With HSE06 hybrid DFT, we obtain for Zn5Mg2O7 in R3m, #160 (at 16 GPa) a theoretical smallest direct gap of 2.901 eV.
Calculations on VIrSr2O6 in I4/m, #87 with DFT (PBE) yield a density of 7.096 g/cm³, a lattice constant a of 5.521 Å, a lattice constant c of 7.897 Å and a mean distance from the V site to its 6 nearest neighbours of 1.916 Å.
Calculations on tin tetrabromide (SnBr4) in P-43m, #215 with PET-OMat-S+D3(BJ) (machine-learned potential) yield a volume of 37.0 Å³/atom. In the lab, SnBr4 (P21/c) shows a volume of 38.96 Å³/atom (diffraction).
Calculations on Ag2BaS2 in P-3m1, #164 with DFT (PBEsol) yield a formation energy of -0.90 eV/atom.